Calculations on a neutral lithium vacancy (V_Li) in Li₂MgMn₃O₈ [R-3m, rhombohedral] (cell size N_atoms = 56) with PBE yield a theoretical max. energy gap near E_F of 0.861 eV and a theoretical occupied-unoccupied gap of 0.000 eV.

With r2SCAN, we obtain for a neutral vanadium vacancy (Vac_V) in Rb₄VS₄ [P-43m, cubic] (cell size N_atoms = 36) an electronic DOS in a window of about ±0.4 eV centered on the Fermi energy of 0.195 states/eV per atom, a spin polarisation near the Fermi level of -60.96 %, a net spin magnetisation per cell of 0.994 μB and a maximum spin magnetic moment on a single atom of 0.134 μB.

Calculations on arsenic on the nitrogen site (As_N) (next to 3 Hf and 3 Zr) in HfZrTiN₃ [P3m1, trigonal] (1 out of 12) with PBE yield a substitution energy E_sub of 5.26 eV.

Calculations on Be₃Mg [P-6m2, hexagonal] with PBEsol yield a bulk modulus of 80 GPa.

Calculations on 2H-WTe2 [P63/mmc] with PBE0@PBE yield a theoretical minimum direct band gap of 2.173 eV.

With MACE-MPA-0 (machine-learned potential), we obtain for RuCuAl₄ [P4/mmm, tetragonal] a bulk modulus of 118 GPa.

With r2SCAN+D3(BJ), we obtain for a two-dimensional crystal of In₂SeS [Pm, monoclinic] (2-layer-thick film) a cleavage energy of 0.25 J/m^2.

With revPBE, we obtain for PdAu [P4/nmm, tetragonal] an average Fermi velocity of 3.913 10⁵ m/s.

With optB88-vdW, we obtain for the (11-20) surface of In₂Ga₃As₅ [R3m, rhombohedral] (4.1 Å thick) an IP of 5.16 eV.

Calculations on Mo₃WO₁₂ [Im-3m, cubic] with RPBE (remark: doubtful: it includes the strain energy of another functional's geometry) yield a formation enthalpy of -1.79 eV/atom.

Calculations on NaLiGeTeO₆ [R3, rhombohedral] with PBEsol (remark: doubtful) yield a cell parameter along the c axis of 15.84 Å and a mean interatomic distance between lithium and its 6 nearest neighbouring atoms of 2.456 Å.

Calculations on Cd substituting for Ca in Ca2NiH4 [Cmmm] (1 in 8) with r2SCAN yield an electronic DOS in a window of about ±0.4 eV centered on the Fermi energy of 0.264 states/eV per atom.

Calculations on the (100) surface of orthorhombic Ag₃Sn (4.8 Å thick) with PBEsol yield an average nearest-neighbor distance of 2.912 Å, a slab thickness between the outermost nuclei of 2.461 Å and a minimum atomic pair distance r_min of 2.907 Å.

Calculations on Ge3SnSi2N8 [Pm] with AM05 (remark: doubtful: it includes the strain energy of another functional's geometry) yield a formation enthalpy of -0.30 eV/atom.

Calculations on oxygen on the chlorine site (O_Cl) in bismuth telluride chloride [P6₃mc, hexagonal] (1 out of 8) with PBE+D3(BJ) (remark: doubtful: the moment doesn't fit the electron count, so bands are partly filled on this k-mesh) yield a net spin magnetisation per cell of 0.890 μB and a maximum spin magnetic moment on a single atom of 0.289 μB.

With PET-OMat-S (machine-learned potential), we obtain for the (10-11) surface of Co₆MoSi₆ [P6/mmm, hexagonal] (7.3 Å thick) a specific surface energy of 1.96 J/m^2.

Calculations on NbSe2 [P63/mmc] with LDA yield a theoretical VBM–CBM gap of 0.00 eV. In the lab, it shows a band gap of 0 eV (a metal, no gap).

With r2SCAN, we obtain for silicon on the antimony site (Si_Sb) in half-Heusler lithium zinc antimonide (1 out of 8) a lattice parameter a of 6.278 Å, an average distance from the dopant site to its 8 nearest neighbors of 2.563 Å and a relative change in volume per atom of -3.055 %.

With LDA, we obtain for Hf₃Zr₂S₉Se [Cm, monoclinic] a theoretical max. energy gap near E_F of 0.611 eV and a theoretical occupied-unoccupied gap of 0.611 eV.

With r2SCAN, we obtain for a two-dimensional crystal of Al₄Ga₂Se₃S₃ an electron affinity (EA) of 3.82 eV.

With HSE06, we obtain for GeSiO₄ [C2, monoclinic] a theoretical VBM–CBM gap of 6.04 eV.

Calculations on the (100) surface of PtNiGeSi [Pmn21] (7.0 Å film) with PBEsol yield a work function Φ of 4.84 eV.

Calculations on the (110) surface of double perovskite BYNO (5.9 Å thick) with SevenNet-0+D3(BJ) (machine-learned potential) yield a specific surface energy of 1.36 J/m^2.

With PBE+D3(BJ), we obtain for W₂NbS₄Se₂ [Cm, monoclinic] an electronic DOS in a window of about ±0.4 eV centered on the Fermi energy of 0.308 states/eV per atom.